Computed values

w-ZnO:Be with Be at 8.33% of cation sites, (0001)-oriented film at -3% biaxial strain, single Zn$_{44}$Be$_4$O$_{48}$ special quasirandom structure by r2SCAN+rVV10 (remark: not checked against measurements) -> unit-cell parameter a 3.083 angstrom, c-axis lattice constant 5.272 angstrom
molybdenum germanide (Mo$_5$Ge$_3$) [I4/mcm] by r2SCAN -> a-axis lattice constant 9.845 angstrom, c lattice constant 4.960 angstrom; vs expt.: a = 9.837, c = 4.973 Å (W5Si3 type)
w-AlN:In with In at 33.3% of cation sites, (0001)-oriented film at 0% biaxial strain, single Al$_{32}$In$_{16}$N$_{48}$ special quasirandom structure by PBEsol (remark: not checked against measurements) -> unit-cell parameter a 3.246 angstrom, c-axis lattice constant 5.237 angstrom
rock salt Al0.75Sc0.25N with Y on 16.7% of the cation sites, stress-free, one quasi-random Al28Sc12Y8N48 cell by r2SCAN+rVV10 (remark: not checked against measurements) -> unit-cell parameter a 4.344 angstrom
Hf$_{0.5}$Zr$_{0.5}$O$_2$:Ge (Pca2₁, Ge on 6.25% of cation sites), (001)-oriented film at -3% biaxial strain, single Hf$_{15}$Zr$_{15}$Ge$_2$O$_{64}$ special quasirandom structure by LDA (remark: not checked against measurements) -> unit-cell parameter a 5.058 angstrom, b-axis lattice constant 4.827 angstrom, c-axis lattice constant 5.119 angstrom
w-BeO:Mg with Mg at 41.7% of cation sites, fully relaxed, single Be$_{28}$Mg$_{20}$O$_{48}$ SQS by PBEsol (remark: not checked against measurements) -> unit-cell parameter a 2.975 angstrom, c-axis lattice constant 4.595 angstrom
anatase TiO2 with 1 Pb for Ti and 1 O vacancy in 16 formula units, lowest arrangement found, stress-free, space group Pm, the ideal anatase cell's axes a ≤ b by PBEsol (remark: not checked against measurements) -> cell parameter a 3.770 angstrom, b-axis length 3.782 angstrom, c lattice parameter 9.676 angstrom, V per formula unit 34.48 Å^3, max. cell-angle deviation from 90° 1.0 deg
HfO$_2$:Ce (Pca2₁, Ce on 6.25% of cation sites), (001)-oriented film at -1% biaxial strain, single Hf$_{30}$Ce$_2$O$_{64}$ special quasirandom structure by PBEsol (remark: not checked against measurements) -> unit-cell parameter a 5.195 angstrom, b-axis lattice constant 4.995 angstrom, c-axis lattice constant 5.106 angstrom
w-Al$_{0.83}$Sc$_{0.17}$N:Y with Y at 12.5% of cation sites, fully relaxed, single Al$_{34}$Sc$_8$Y$_6$N$_{48}$ SQS by LDA (remark: not checked against measurements) -> unit-cell parameter a 3.260 angstrom, c-axis lattice constant 4.983 angstrom
magnesium nickel phosphide (Mg$_2$Ni$_3$P) [R$\bar{3}$m] by r2SCAN -> lattice parameter a (hexagonal setting) 4.932 angstrom, c-axis length of the hexagonal unit cell 10.768 angstrom
Hf-Hg compound Hf$_2$Hg [I4/mmm] by PBEsol (remark: the lattice has imaginary phonons at 295 K in one or more functionals) -> a-axis lattice constant 3.290 angstrom, c lattice constant 11.641 angstrom; vs expt.: a = 3.345, c = 11.496 Å
polar o-phase of Hf$_{0.5}$Zr$_{0.5}$O$_2$ (space group Pca2_1) doped with Mo at 12.5% of cation sites and charge-balanced by vacancies on 6.25% of cation sites, fully relaxed, single Zr$_{14}$Hf$_{12}$Mo$_4$O$_{64}$ SQS by r2SCAN (remark: not checked against measurements) -> unit-cell parameter a 5.444 angstrom, b-axis lattice constant 4.998 angstrom, c-axis lattice constant 5.109 angstrom
AlN, layered hexagonal, buckling suppressed by constraint, Dy dopant on 4.17% of cation sites, fully relaxed, single Al$_{46}$Dy$_2$N$_{48}$ SQS by r2SCAN (remark: not checked against measurements) -> unit-cell parameter a 3.322 angstrom, c-axis lattice constant 4.201 angstrom
layered hexagonal (held flat) GaN with Gd on 16.7% of the cation sites, clamped to the wurtzite phase's (0001) plane at -1% biaxial strain, one quasi-random Ga40Gd8N48 cell by r2SCAN (remark: not checked against measurements) -> unit-cell parameter a 3.265 angstrom, c-axis lattice constant 5.581 angstrom
h-BN-like bulk AlN (layers kept flat) with 16.7 cat.% B overall and alternating B-containing and B-free basal planes, unstrained Al$_{40}$B$_8$N$_{48}$ supercell by PBEsol (remark: not checked against measurements) -> unit-cell parameter a 3.214 angstrom, c-axis lattice constant 4.219 angstrom
half-Heusler MgNiBi by r2SCAN -> a-axis lattice constant 6.2001 angstrom; vs expt.: a = 6.162 Å (MgAgAs type)
Ca$_3$Zr$_2$O$_7$ member of the Ruddlesden-Popper homologous series, (001) film at 0% biaxial strain, space group Cmc21, the ideal Ruddlesden-Popper cell's axes a ≤ b by r2SCAN+rVV10 (remark: not checked against measurements) -> cell parameter a 4.031 angstrom, b-axis length 4.031 angstrom, c lattice parameter 19.757 angstrom, V per formula unit 160.50 Å^3, avg. ∠M–X–M (X = anion linking MX₆ octahedra) 146.1 deg
zinc blende GaN with Ge on 18.8% of the cation sites and compensating vacancies on 6.25% of the cation sites, stress-free, one quasi-random Ga36Ge9N48 cell by r2SCAN+rVV10 (remark: not checked against measurements) -> unit-cell parameter a 4.475 angstrom
anatase-type TiO$_2$, (100) film at +2% biaxial strain, space group Imma, the ideal anatase cell's axes by LDA (remark: not checked against measurements) -> cell parameter a 3.681 angstrom, b-axis length 3.817 angstrom, c lattice parameter 9.650 angstrom, V per formula unit 33.90 Å^3
wurtzite AlN co-doped with Sr (25% of cation sites) and Zr (25% of cation sites), fully relaxed, single Al$_{24}$Sr$_{12}$Zr$_{12}$N$_{48}$ SQS by HSE06 (remark: not checked against measurements) -> unit-cell parameter a 3.468 angstrom, c-axis lattice constant 5.262 angstrom
polar orthorhombic (Pca21) HfO$_2$ with La on 6.25% of the cation sites and compensating vacancies on 1.56% of the O sites, fully relaxed, single Hf$_{30}$La$_2$O$_{63}$ SQS by HSE06 (remark: not checked against measurements) -> unit-cell parameter a 5.280 angstrom, b-axis lattice constant 5.062 angstrom, c-axis lattice constant 5.108 angstrom
zinc blende GaN with Ca on 12.5% of the cation sites and Zr on 12.5% of the cation sites, stress-free, one quasi-random Ga36Ca6Zr6N48 cell by LDA (remark: not checked against measurements) -> unit-cell parameter a 4.602 angstrom
Ca-Pd-Pb compound CaPdPb [P$\bar{6}$2m] by r2SCAN -> a-axis lattice constant 7.891 angstrom, c lattice constant 3.884 angstrom; vs expt.: a = 7.845, c = 3.883 Å (diffraction)
w-GaN:Gd with Gd at 33.3% of cation sites, fully relaxed, single Ga$_{32}$Gd$_{16}$N$_{48}$ SQS by PBEsol (remark: not checked against measurements) -> unit-cell parameter a 3.405 angstrom, c-axis lattice constant 5.347 angstrom